Calculations on a two-dimensional structure of BN in Fmm2 (3 layers) with rev-vdW-DF2 yield a calculated energy gap of 3.8 eV. Experiment gives BN (hexagonal, P63/mmc) a band gap of 5.9 eV (monolayer, 298 K, approximate value).

With LDA, we obtain for Ag$_8$S$_3$O in F$\bar{4}$3m a calculated energy gap of 1.3 eV.

With PBE+D3(BJ), we obtain for brucite MgH$_2$O$_2$ a calculated energy gap of 4.5 eV.

With B3LYP, we obtain for thortveitite-type Cd$_2$V$_2$O$_7$ (110) (16.6 Å film) a calculated energy gap of 4.3 eV.

Calculations on Ga$_3$Al$_2$Sb$_5$ in Imm2 with HSE06@PBE yield a calculated energy gap of 1.1 eV. Experiment gives Al0.4Ga0.6Sb (alloy, F-43m) a band gap of 1.16 eV (300 K, cast ingot, p-type 8.6e17 to 2.8e18 cm-3, optical).

With LDA, we obtain for Pb$_2$Si$_4$C$_5$Ge in Cm a calculated energy gap of 0.0 eV.

With GGA-PBEsol, we obtain for CuTlSe$_2$ (110) in I$\bar{4}$2d (4.1 Å film) a calculated energy gap of 0.2 eV.

With GGA-PBE, we obtain for CuPt-ordered Ga$_2$PAs (11$\bar{2}$0) (8.0 Å film) a calculated energy gap of 1.0 eV. Measurements on bulk Ga2PAs (alloy, F-43m) find a band gap of 2.0 eV (300 K).

With GGA-PBEsol, we obtain for KAg$_2$PS$_4$ in I222 a calculated energy gap of 1.1 eV. In experiments on KAg2PS4 (I-42m), the optical gap is 2.92 eV (at an unstated temperature, from a Tauc plot).

Calculations on Pb$_2$ZrTiO$_6$ in I4mm with r²SCAN yield a calculated energy gap of 2.6 eV.

Calculations on Ga$_2$Al$_2$PAs$_3$ in Amm2 with GW (G0W0@PBE) yield a calculated energy gap of 1.8 eV.

With r²SCAN, we obtain for Cd$_2$PI (11$\bar{2}$0) in P3m1 (8.7 Å film) a calculated energy gap of 1.7 eV.

Calculations on Zn$_3$Ge (100) in I4/mmm (6.0 Å film) with GGA-PBE yield a calculated energy gap of 0.0 eV.

Calculations on wurtzite GaN (11$\bar{2}$0) in P6$_3$mc (4.8 Å film) with GLLB-SC yield a calculated energy gap of 3.2 eV. In experiments on bulk GaN (P63mc), the band gap is 3.4 eV (bulk).

Calculations on BaCP$_2$ in R$\bar{3}$m with HSE06@PBE yield a calculated energy gap of 1.3 eV.

With HSE06, we obtain for a two-dimensional structure of MoS$_2$ a calculated energy gap of 2.3 eV.

Calculations on 3C-GaP (110) (11.7 Å film) with PBE0@PBE yield a calculated energy gap of 2.5 eV. Experimentally, bulk GaP (F-43m) has a band gap of 2.26 eV (approximate).

With GGA-PBEsol, we obtain for Ru$_2$Si (001) in Pnma (3.7 Å film) a calculated energy gap of 0.0 eV.

Calculations on CdHgS$_2$ (11$\bar{2}$0) in R3m (4.2 Å film) with HSE06 yield a calculated energy gap of 2.5 eV.

With GGA-PBEsol, we obtain for rutile WO$_2$ (100) (12.4 Å film) a calculated energy gap of 0.0 eV.

Calculations on CsI (110) in Fm$\bar{3}$m (13.9 Å film) with HSE06@PBE yield a calculated energy gap of 4.3 eV. When bulk CsI (Pm-3m) is measured, the band gap is 6.1 eV (300 K, Tl-activated scintillator).

Calculations on the (11-20) surface of SrCdZnAs2 in P3m1 (8.6 Å film) with GLLB-SC yield a calculated energy gap of 1.6 eV.

Calculations on the (100) surface of D023 ZrAl3 in I4/mmm (8.0 Å film) with LDA yield a calculated energy gap of 0.0 eV. Experimentally, bulk ZrAl3 (tetragonal, I4/mmm) has a band gap of 0 eV (a metal, no gap).

Calculations on the (100) surface of Rb2S3 in Cmc21 (11.0 Å film) with GGA-PBE yield a calculated energy gap of 1.4 eV.

Calculations on CsKNa2Se2 in P-4m2 with HSE06 yield a calculated energy gap of 2.4 eV.

Calculations on monoclinic GaAlO$_3$ (001) in C2/m (5.5 Å film) with LDA yield a calculated energy gap of 2.1 eV. As measured, GaAlO3 (alloy, R-3c) has a band gap of 6.45 eV (film, XPS energy-loss onset).

Calculations on TaVCN in Cm with GGA-PBEsol yield a calculated energy gap of 0.0 eV.

With r²SCAN, we obtain for the (001) surface of GeSiO4 in P21/c (9.4 Å film) a calculated energy gap of 3.5 eV.

Calculations on InGaN$_2$ in Pmn2$_1$ with GGA-PBE yield a calculated energy gap of 0.3 eV. As measured, In0.5Ga0.5N (alloy, wurtzite, P63mc) has a band gap of 1.75 eV (film, 295 K, optical absorption).

With GGA-PBEsol, we obtain for RuNi$_2$Al$_3$ (100) in Cmmm (6.1 Å film) a calculated energy gap of 0.0 eV.

With rev-vdW-DF2, we obtain for ScAlN$_2$ (110) in P4/mmm (8.7 Å film) a calculated energy gap of 1.4 eV.

Calculations on YBiSbO$_4$Br in I4/mmm with HSE06 yield a calculated energy gap of 1.9 eV.